DFT results

Formula & Symmetry & Theory & Volume [Å³ per atom] & experiment \\
\hline
Ge$_{3}$C & P$\bar{3}$m1 & PET-OMat-S (machine-learned potential) & 18.0 & - \\
SrZn2Sb2 & P-3m1 & DFT (PBE) & 27.9 & volume 27.06 Å³/atom (diffraction) \\
BiSbSe$_{4}$ & Cmmm & DFT (PBEsol) & 29.8 & - \\
La$_{2}$GeSiO$_{7}$ & Cm & SevenNet-l3i5 (machine-learned potential) & 15.6 & - \\